DFT results

InAlAsSb in P3m1, neutral In vacancy (next to 4 As), 36-atom host supercell | r²SCAN (remark: doubtful: the moment doesn't fit the electron count, so bands are partly filled on this k-mesh) | M_tot per cell: 0.778 μ_B | max. atomic spin moment ms: 0.317 μ_B
PtPd3Ge2Si2 in Pm | PBEsol | heat of formation: -0.58 eV atom⁻¹
ScVSn2 in Pmn2_1, (100) facet, slab thickness = 4.2 Å | LDA | net magnetic moment μ: 0.67 Bohr magnetons per atom
Si3GeC2O4 in C2 | optB88-vdW (remark: doubtful: it includes the strain energy of another functional's geometry) | heat of formation: -1.37 eV atom⁻¹
CoNi3Si4 in Pm, Ge substituting for Si (site 3 of 4), sublattice concentration 1/16 | MACE-MPA-0 (machine-learned potential) | energy of substitution: 0.48 eV
1T-HfS2 in P-3m1, Te substituting for S, 1 in 18 | SevenNet-0+D3(BJ) (machine-learned potential) | energy of substitution: 1.22 eV
TiCrC2 in R-3m, Mo substituting for Cr, 1 in 7 | PBEsol | a-axis lattice constant: 2.945 Å | unit cell dimension c: 14.54 Å | average distance from the dopant site to its 6 nearest neighbors: 2.104 Å | relative change in volume per atom: 1.893 %
1T-HfSe2 in P-3m1, freestanding sheet, 3-layer stack | HSE06@PBE | E_vac − E_VBM: 5.88 eV
ordered Mg0.2Zn0.8S in Imm2, (100) facet, slab thickness = 7.6 Å | HSE06@PBE | calculated minimum direct band gap: 3.781 eV
PdTa2Se5, neutral Pd vacancy in a sheet, 32-atom host supercell | PBE | calculated energy gap between occupied and unoccupied states: 0.000 eV
zinc-blende CuCl in F-43m, S substituting for Cl, sublattice concentration 1/16 | PBEsol | energy of substitution: 0.16 eV
HfPdSi in Pnma | PBEsol | heat of formation: -1.02 eV atom⁻¹
HfSiC2 in P3m1 | SevenNet-0 (machine-learned potential) | heat of formation: -0.24 eV atom⁻¹
LuAlO3 in R3c | r²SCAN (remark: doubtful: it includes the strain energy of another functional's geometry) | heat of formation: -3.53 eV atom⁻¹
AgAl3 in C2/m, (010) surface, 8.9 Å film | PBE | surface energy σ: 0.81 J/m²
TiGe2O6 in C2, (001) facet, slab thickness = 17.3 Å | LAK | EA: 4.45 eV
RhPd in P4/mmm | revPBE (remark: doubtful: it includes the strain energy of another functional's geometry) | heat of formation: 0.15 eV atom⁻¹
ZrSe3 in P2_1/m, freestanding sheet, 1L nanosheet | rev-vdW-DF2 | E_vac − E_VBM: 5.44 eV
Cu3Al2, (001) slab, ~10 Å thick ({103} of the parent tetragonal lattice), outermost Al replaced by In | PBEsol (remark: doubtful) | density of states within about 0.2 eV of the Fermi energy: 0.329 states/eV per atom
CdAs in Pbca, (010) surface, 3.9 Å film | PET-OMat-S (machine-learned potential) | surface energy σ: 0.32 J/m²
3R-MoSSe in R3m | PW91 | calculated E_gap: 0.66 eV [measured: MoSSe (P3m1): optical gap = 1.68 eV (film, 1 layer, photoluminescence)]
marcasite FeTe2 in Pnnm, (110) surface, 11.9 Å film | PBEsol (remark: doubtful) | nearest-neighbor distance averaged over all atoms: 2.496 Å | slab thickness d between the centres of the outermost atoms: 11.02 Å | minimum atomic pair distance r_min: 2.413 Å
ScZnAlO4 in R3m, (11-20) surface, 6.4 Å film | PBEsol | E_vac − E_VBM: 6.13 eV
Ba2S3 in I41md, (110) surface, 8.6 Å film | r²SCAN+D3(BJ) | E_vac − E_VBM: 4.30 eV
Sr2MgReO6 in Fm-3m, S substituting for O, sublattice concentration 1/24 | LDA | density of states within about 0.4 eV of the Fermi energy: 0.365 states/eV per atom | M_tot per cell: 0.008 μ_B | max. atomic spin moment ms: 0.003 μ_B
A-type Y2O3 in P-3m1, (11-20) facet, slab thickness = 5.5 Å | HSE06@PBE | calculated minimum direct band gap: 3.755 eV [measured: bulk Y2O3 (Ia-3): band gap = 5.6 eV (approximate value)]
SnGe in P21/m, (010) surface, 4.4 Å film, hydrogen-capped | r²SCAN | calculated E_gap: 1.68 eV
ordered Sn0.2Si0.8C in R3m, Ga substituting for Sn, sublattice concentration 1/4 | PBE | a-axis lattice constant: 3.168 Å | unit cell dimension c: 39.35 Å | average distance from the dopant site to its 4 nearest neighbors: 2.004 Å | relative change in volume per atom: -1.758 %
α-quartz GeO2 in P3221 | PBEsol | volume: 13.5 Å3/atom [measured: volume = 13.53 Å³/atom (diffraction)]
Na14Mn2O9 in P-3, neutral Na vacancy (site 3 of 3), 25-site supercell, all Δμ = 0 relative to the elemental phases | SCAN (remark: doubtful: it includes the strain energy of another functional's geometry) | defect formation energy: 1.03 eV
NiRhCuAl in Pmm2 | PBEsol | density of states within about 0.2 eV of the Fermi energy: 0.853 states/eV per atom | mean Fermi velocity ⟨vF⟩: 2.738 10⁵ m/s | Voigt–Reuss–Hill shear modulus: 67.97 GPa | modulus of elasticity (Hill average): 182.7 GPa | isotropic Poisson ratio (VRH): 0.344 | longitudinal sound speed in the polycrystalline material: 5.777 km s⁻¹
NiCu5 in C2/m, (010) facet, slab thickness = 3.8 Å | PET-OMat-S (machine-learned potential) | surface energy σ: 1.76 J/m²